Within PBEsol, rock-salt ScN (space group Fm-3m, #225) ((001) in-plane biaxial strain of -1%) (remark: without LO-TO splitting) is found to have a highest-frequency Γ mode without LO–TO splitting of 336 cm-1. In experiments on ScN (Fm-3m), the highest zone-centre phonon is 340.7 cm⁻¹ (film, spectroscopic ellipsometry).

tetragonal perovskite BaTiO3 was studied in PBEsol (remark: without LO-TO splitting), where its highest-frequency Γ mode without LO–TO splitting equals 523 cm-1. As measured, it has a highest zone-centre phonon of 519 cm⁻¹ (polycrystal, Raman).